Computed values

Within DFT (PBEsol), VMoPtNi (space group Pmmm) is found to have an atomic volume of 13.2 Å^3/atom.
Within r2SCAN+D3(BJ), SnHf2S3Se3 (space group P3m1) (ε_biax = -1.5% in the (0001) plane) (remark: without LO-TO splitting) is found to have a highest optical phonon frequency at Γ of 361 1/cm.
Within SCAN+rVV10, Nb3VSn2 intermetallic (space group Amm2) is found to have an atomic volume of 18.1 Å^3/atom.
Within HSE06 hybrid DFT, tungsten molybdenum nitride (WMoN) (space group P4/nmm) (remark: doubtful: it includes the strain energy of another functional's geometry) is found to have a ΔH_f of -0.11 eV per atom.
Within WC, cesium bisulfide (space group P21/m) (fixed RbHS cell) is found to have a calculated band-gap energy of 2.99 eV.
BiBa4SbO8 (space group Cmmm) was studied in BEEF-vdW, where its CBM effective mass equals 0.49 m_e.
Within DFT (PBEsol), Au3AgBr3I (space group Cm) is found to have a CBM effective mass of 0.72 m_e.
delafossite copper aluminum dioxide (space group R-3m) (+3% biaxial strain parallel to (10-10), zero out-of-plane strain) was studied in r2SCAN+rVV10, where its strain energy per atom equals 28.29 meV/atom and its half-trace of the in-plane stress tensor (compression negative) equals 14.26 GPa.
Within DFT (PBEsol), Rb2ZrCl2I4 (space group C2/m) is found to have a calculated smallest valence-to-conduction band gap at the same k-point of 1.943 eV.
Experimentally, AgSbF6 (Ia-3) at ambient pressure has a volume of 14.70 Å³/atom (diffraction). Within HSE06 hybrid DFT, silver(I) hexafluoroantimonate (space group R-3) (pressure: 12 GPa) is found to have an atomic volume of 12.4 Å^3/atom.
Within DFT (PBEsol), yttrium nickel silicide (YNi2Si2) (space group I4/mmm) (ε_biax = +1% in the (110) plane) (remark: without LO-TO splitting) is found to have a highest optical phonon frequency at Γ of 385 1/cm.
L12 Pt3Hf (ε_biax = -0.75% in the (001) plane) was studied in r2SCAN meta-GGA, where its DOS within ~0.2 eV of E_F equals 0.056 states/eV per atom, its strain energy per atom equals 2.264 meV/atom and its half-trace of the in-plane stress tensor (compression negative) equals -3.050 GPa.
carbon tet (space group I-42m) was studied in rVV10 (remark: without LO-TO splitting), where its highest optical phonon frequency at Γ equals 663 1/cm.
Fe2Co3Ni intermetallic (space group P4mm) was studied in GAM, where its magnetic moment per atom equals 1.94 μ_B/atom.
VTa2NbC4 (space group P4/mmm) (on the lattice of TiTa2NbC4) was studied in HSEsol, where its calculated band-gap energy equals 0.00 eV.
Zn2SrBaSiGe (space group P3m1) was studied in WC, where its calculated band-gap energy equals 0.00 eV.